Ca1 Ge2 Ir2 (space group I4/mmm, #139) by r²SCAN+SOC => density of states within about 0.4 eV of the Fermi energy 0.284 states/eV per atom
C4 Nb1 Ta1 Ti2 (space group I4/mmm, #139), silicon on the carbon site (next to 2 Nb, 2 Ta and 2 Ti), substituted fraction x = 1/16 by HSE06 => substitution energy E_sub 4.15 eV
trisodium bismuthide (space group P-3c1, #165), (10-10) facet, 13.5 Å thin film by HSE06 => computed bandgap energy 0.28 eV; vs experiment: Na3Bi (6-layer polytype, P63/mmc): band gap = 0.07 eV (film, 3 layers, 4.5 K, scanning tunnelling spectroscopy)
cubic diamond (carbon) by PBEsol+D3(BJ) => computed bandgap energy 4.11 eV; vs experiment: band gap = 5.5 eV (diamond)
Na4TlI5 (space group Immm), (010) surface, 13.2 Å film by PBEsol => ionization potential (IP) 5.50 eV
lithium cadmium borate (space group P-1, #2), (001) facet, 16.5 Å thin film by PBEsol => surface energy σ 0.32 J/m2
Ca1 Cu4 Zn4 (space group I4/m, #87), (101) facet, 11.4 Å thin film by LDA (remark: doubtful: it includes the strain energy of another functional's geometry) => surface energy σ 1.40 J/m2
YRhNiB2C (space group I-4m2), (100) surface, 5.4 Å film by PBEsol => density of states within about 0.2 eV of the Fermi energy 0.421 states/eV per atom
Co1 Mn4 Ni1 Pd2 (space group I4/mmm, #139) by HSE06 => computed bandgap energy 0.00 eV
Co3 Ni2 Ru2 (space group Cm, #8) by MACE-MPA-0 (machine-learned potential) => polycrystalline shear modulus in the Voigt-Reuss-Hill approximation 120.2 GPa, modulus of elasticity (Hill average) 305.8 GPa, Poisson's ratio (Hill) 0.272, longitudinal wave velocity of the polycrystalline aggregate 6.234 km/s, polycrystalline shear wave velocity 3.488 km/s, ΘD (elastic) 506.1 K
ScBi3O6 (space group P21/c), (010) surface, 12.3 Å film by HSE12s (remark: doubtful: the cell may not be fully relaxed) => ionization potential (IP) 6.24 eV
Mo1 S1 Te1 (space group P3m1, #156), neutral interstitial hydrogen, 36-site supercell, all Δμ = 0 relative to the elemental phases by rVV10 => defect formation enthalpy ΔHf 0.94 eV
As1 B1 Ga1 Sb1 (space group Pmm2, #25), neutral arsenic vacancy defect, 32-atom supercell by optB88-vdW (remark: doubtful: a label or description may not fit the structure that was computed) => density of states within about 0.4 eV of the Fermi energy 0.135 states/eV per atom
Mg2 Y1 (space group I41/amd, #141) by SevenNet-0 (machine-learned potential) => lowest q = 0 optical phonon frequency ν_opt (minus sign if imaginary) 54.83 1/cm
MgCo2B2 (space group I4/mmm), In substituting for Mg, 1 in 5 by r2SCAN => substitution energy E_sub 1.23 eV
La1 Rh9 Sc2 (space group C2/m, #12), (100) facet, 8.4 Å thin film by WC => density of states within about 0.2 eV of the Fermi energy 1.041 states/eV per atom